Crystal & Space group & System & Method & Remark & Result & measured \\
\hline
SnBr$_2$I$_2$ & C2/c, #15 & pressure: 2 GPa & HSE06+D3(BJ) & - & computed min. direct gap 2.829 eV & - \\
C8H16N2O8S2 & P-1 & -1% uniaxial strain along [001] & rVV10 & - & computed min. direct gap 3.157 eV & - \\
cubic antiperovskite Ca$_3$GeO & - & pressure: 4 GPa & HSE06 hybrid DFT & - & computed min. direct gap 0.444 eV; 50th-percentile optical transition energy 3.235 eV & Ca3GeO (Imma): optical gap = 0.8 eV (from a Tauc plot for a direct gap, at room temperature, by diffuse reflectance, on a pressed powder) \\
InCuBa$_2$O$_3$S & P4/nmm, #129 & under +3% shear between [110] and [001] & DFT (PBEsol) & doubtful: the cells may differ in a second way, such as a distortion that only some of them made, so their differences needn't come from the stated change & computed min. direct gap 0.538 eV & - \\
strontium copper oxide Sr$_2$Cu$_2$O$_5$ & Pbam, #55 & uniaxial ε_[100] = +2.4%, ε$_⊥$ = 0 & HSEsol & doubtful & computed min. direct gap 0.770 eV & - \\
C$_6$H$_{10}$Br$_2$N$_2$Pt & P2$_1$/c, #14 & pressure: 4 GPa & OFR2 & - & computed min. direct gap 2.371 eV & - \\
C$_4$H$_5$N$_3$Se$_5$ & P$\bar{1}$, #2 & - & r2SCAN+D3(BJ) & - & computed min. direct gap 1.364 eV & - \\
CdI2-type SiS$_2$ & P$\bar{3}$m1, #164 & under +6.75% shear between [0001] and [1$\bar{1}$00] & rev-vdW-DF2 & - & computed min. direct gap 1.829 eV & - \\
AsOF & Cc, #9 & +2% (100) biaxial strain & HSE06+D3 & - & computed min. direct gap 5.641 eV; harmonic average of the effective mass of holes over crystal directions 1.646 m_e & - \\
cubic NaTaO3 & Pm-3m & - & B3LYP & - & computed min. direct gap 4.822 eV; VRH shear modulus G 118.6 GPa; isotropic Young's modulus in the Voigt–Reuss–Hill (VRH) scheme 298.6 GPa; second-order elastic constant C$_{11}$ 461.9 GPa; second-order elastic constant C$_{12}$ 78.46 GPa; second-order elastic constant C$_{44}$ 85.09 GPa & NaTaO3 (perovskite, Pnma): band gap = 4.0 eV (approximate) \\
MgZn3Se4 & C2/m & on the lattice of MgCd3Se4 & DFT (PBEsol) & - & computed min. direct gap 0.885 eV & - \\
Al$_6$In$_2$AsPSb$_6$ & Cm, #8 & - & DFT (PBEsol) & - & computed min. direct gap 0.146 eV & - \\
B$_6$NSb$_5$ & Pmm2, #25 & - & HSE06 hybrid DFT & doubtful: the k-points may have missed a band edge, or a crossing of bands & computed min. direct gap 0.153 eV & - \\
Na$_4$HF$_3$ & Pm$\bar{3}$m, #221 & - & evGW0@PBEsol & - & computed min. direct gap 9.545 eV & - \\
Ga$_6$Sr$_4$O$_{12}$S & I$\bar{4}$3m, #217 & with the lattice vectors of Sr$_4$Al$_6$O$_{12}$S & SCAN+rVV10 & - & computed min. direct gap 3.243 eV & - \\
cesium rubidium vanadium nitride CsRbV$_2$N$_4$ & F$\bar{4}$3m, #216 & -3.6% (001) biaxial strain & HSE12 & - & computed min. direct gap 1.487 eV & - \\